Q: What does GFN1-xTB (tight binding) give for SnSi5C6 in Cm, #8?
A: The hole mass (harmonic mean over directions) is 1.243 m_e.

In the lab, TlBr (Pm-3m) shows a band gap of 2.68 eV.
Task: estimate the r2SCAN result for TlBr in Cmcm, #63.
Answer: calculated band gap 2.54 eV